{"formula": "Ge5Te2", "sg": "P-4m2, no. 115", "xc": "r²SCAN+D4", "energy of formation [eV/atom]": 0.02}
{"formula": "NH4CuCl2", "sg": "I-4, no. 82", "xc": "r²SCAN+D4", "energy of formation [eV/atom]": -0.66}
{"formula": "AlPtO2", "sg": "P63/mmc, no. 194", "xc": "r2SCAN meta-GGA", "energy of formation [eV/atom]": -2.20}
{"formula": "SrPtHg8", "sg": "P4/mmm", "xc": "r2SCAN meta-GGA", "energy of formation [eV/atom]": -0.16}
{"formula": "Cd7Rh4Ti5", "sg": "P4/mmm, no. 123", "xc": "r2SCAN meta-GGA", "energy of formation [eV/atom]": -0.39}
{"formula": "BiNaTe2", "sg": "R-3m, no. 166", "xc": "HSE06 hybrid DFT", "energy of formation [eV/atom]": -0.61}
{"formula": "CaNa2O", "sg": "P4/nmm, no. 129", "xc": "r2SCAN meta-GGA", "energy of formation [eV/atom]": -1.53}
{"formula": "AlCoNa2O4", "sg": "P2/m, no. 10", "xc": "r²SCAN+rVV10", "energy of formation [eV/atom]": -2.23}
{"formula": "RbAsH2", "sg": "Amm2, no. 38", "xc": "r2SCAN meta-GGA", "energy of formation [eV/atom]": -0.29}
{"formula": "LaAs2", "sg": "Cc", "xc": "r²SCAN+rVV10", "energy of formation [eV/atom]": -1.25}
{"formula": "LaHI2", "sg": "R3m, no. 160", "xc": "r²SCAN+rVV10", "energy of formation [eV/atom]": -1.51}
{"formula": "KAsH2", "sg": "Cm, no. 8", "xc": "r²SCAN+rVV10", "energy of formation [eV/atom]": -0.29}
{"formula": "Mo2PdPb2Se4", "sg": "P-3m1, no. 164", "xc": "r²SCAN+rVV10", "energy of formation [eV/atom]": -0.50}
{"formula": "HgNiF6", "sg": "R-3", "xc": "r²SCAN+U", "energy of formation [eV/atom]": -1.61}
{"formula": "SmRbTe2", "sg": "R-3m, no. 166", "xc": "r²SCAN+rVV10", "energy of formation [eV/atom]": -1.66}
{"formula": "TbPO4", "sg": "Cmcm, no. 63", "xc": "r2SCAN meta-GGA", "energy of formation [eV/atom]": -3.29, "experiment": "TbPO4 (I41/amd): formation enthalpy -1969 kJ/mol (powder, 298.15 K, oxide-melt solution calorimetry)"}
{"formula": "Co2YB2", "sg": "I4/mmm, no. 139", "xc": "r²SCAN+rVV10", "energy of formation [eV/atom]": -0.53}
{"formula": "In3AsSe2Br2", "sg": "Imm2", "xc": "r²SCAN+rVV10", "energy of formation [eV/atom]": -0.68}
{"formula": "IrMgSb", "sg": "P63/mmc, no. 194", "xc": "r²SCAN+rVV10", "energy of formation [eV/atom]": -0.25}
{"formula": "K3AlBiAs", "sg": "Pmc21", "xc": "r2SCAN meta-GGA", "energy of formation [eV/atom]": -0.48}
{"formula": "In2CaNa4", "sg": "C2/m, no. 12", "xc": "r2SCAN meta-GGA", "energy of formation [eV/atom]": -0.17}
{"formula": "TlRb3Cl4", "sg": "P4/mmm, no. 123", "xc": "r²SCAN+rVV10", "energy of formation [eV/atom]": -2.01}
{"formula": "AlSbI5", "sg": "P-1", "xc": "r²SCAN+D4", "energy of formation [eV/atom]": -0.52}
{"formula": "NaBeP", "sg": "P4/nmm", "xc": "HSE06 hybrid DFT", "energy of formation [eV/atom]": -0.53}